Computed values

Compound & Space group & Case & Functional & Remark & Result & experimental value \\
\hline
CdI2-type NiO2 & - & uniaxially strained by +0.75% along [1-100] & optPBE-vdW & - & calculated band gap 0.77 eV & - \\
BaYNO & #123 & - & PBEsol & - & lowest optical phonon at the zone centre (negative if imaginary) -331.4 cm⁻¹ & - \\
GaSb & #136 & - & PBEsol & without LO-TO splitting & highest zone-center phonon frequency 231 cm-1 & GaSb (zinc blende, F-43m): highest zone-centre phonon 225.6 cm⁻¹ (Raman scattering) \\
AgCdICl2 & Cm & - & PBEsol & - & highest zone-centre vibration of the computed cell 239.8 cm⁻¹ & - \\
Ag5In & P-62m & - & HSE06 & - & density of states within about 0.2 eV of the Fermi level 0.225 states/eV per atom & - \\
MnAgGa & #194 & - & r²SCAN & - & lowest optical phonon at the zone centre (negative if imaginary) 50.12 cm⁻¹ & - \\
BSi2As & #122 & +0.5% (100) biaxial strain & LDA & - & energy relative to the unstrained cell 0.530 meV/atom; mean in-plane stress, positive in tension 1.102 GPa & - \\
NiAs-type MgSe & P63/mmc & - & LDA & - & volume 19.7 Å³/atom & - \\
Cu3Au2Sn & #12 & - & r²SCAN & doubtful: the cell and its end members may not have kept one structure & energy of mixing from Cu5Sn and Au5Sn in the C2/m structure -27.63 meV/atom & - \\
AgInAt4 & I-4 & - & LDA & - & volume 40.9 Å³/atom & - \\
Sr2CuO3 & #71 & +1.2% (001) biaxial strain & SevenNet-0 (machine-learned potential) & - & energy relative to the unstrained cell 2.071 meV/atom; mean in-plane stress, positive in tension 1.819 GPa & - \\
Cr2AlB & #194 & uniaxially strained by +1.6% along [11-20] & LDA & - & density of states within about 0.2 eV of the Fermi level 0.844 states/eV per atom; energy relative to the unstrained cell 2.232 meV/atom; uniaxial stress, positive in tension 4.169 GPa & - \\